First-principles data

According to PBEsol, a Bi dopant on a Sb site in Au₅Sb (R32, no. 155) (1 in 4) has a lattice parameter a of 5.224 Å, a c-axis length of 13.95 Å, an average distance from the impurity site to the 12 nearest atoms of 3.011 Å and a change in cell volume per atom of 1.048 %.
According to MACE-MPA-0 (machine-learned potential), the (100) face of FeB-type zirconium monosilicide (6.9 Å film) has a specific surface energy of 2.21 J/m^2.
At the MACE-MPA-0 (machine-learned potential) level, LaLuTaAsO₈ (Cm, no. 8) shows a Debye temperature from elastic wave velocities of 446.7 K.
At the PET-OMat-S (machine-learned potential) level, the (001) surface of CrCo2 (I4/mmm) (10.3 Å film) shows a specific surface energy of 2.68 J/m^2.
According to PBE, the neutral O self-interstitial in silicon(IV) oxide (SiO₂) (P6₃22, no. 182) (36-atom cell) has a net spin magnetic moment per cell of 2 Bohr magnetons.
At the PBEsol level, InAl₂P₂As (P3m1, no. 156) shows a theoretical Eg of 1.27 eV.
According to PBEsol, the (001) face of rock-salt tin(II) selenide (14.9 Å film) has an electron affinity of 4.01 eV. Measurements on SnSe (orthorhombic (GeS-type, Pnma)) find an electron affinity of 4.03 eV ((100) face, photoemission plus optical absorption).
At the r2SCAN level, the (10-10) surface of wurtzite AlP (P63mc) (6.7 Å film) shows a theoretical direct band gap of 2.529 eV. Measurements on bulk AlP (cubic, F-43m) find a smallest direct gap of 3.6 eV (4.2 K, at Γ point).
At the PW91 level, a neutral Mo vacancy (site 1 of 2) in WMo3C4 (Pmm2) (32-atom cell, from the pure elements) (remark: doubtful: it includes the strain energy of another functional's geometry) shows a formation energy of 5.89 eV.
At the PBEsol level, an Al dopant on a Si site in zinc silicon nitride (ZnSiN₂) (R3m, no. 160) (1 in 7) shows a substitution energy of -0.60 eV.
At the SevenNet-0 (machine-learned potential) level, AlNi (C2/m) shows a V/N of 13.0 Å^3/atom. In experiments on AlNi (Pm-3m), the volume is 11.96 Å³/atom (diffraction).
At the PBE level, the (001) face of CoAl₂ (P2/m, no. 10) (6.3 Å film) shows an electronic density of states near the Fermi level (within about 0.2 eV) of 0.608 states/eV per atom.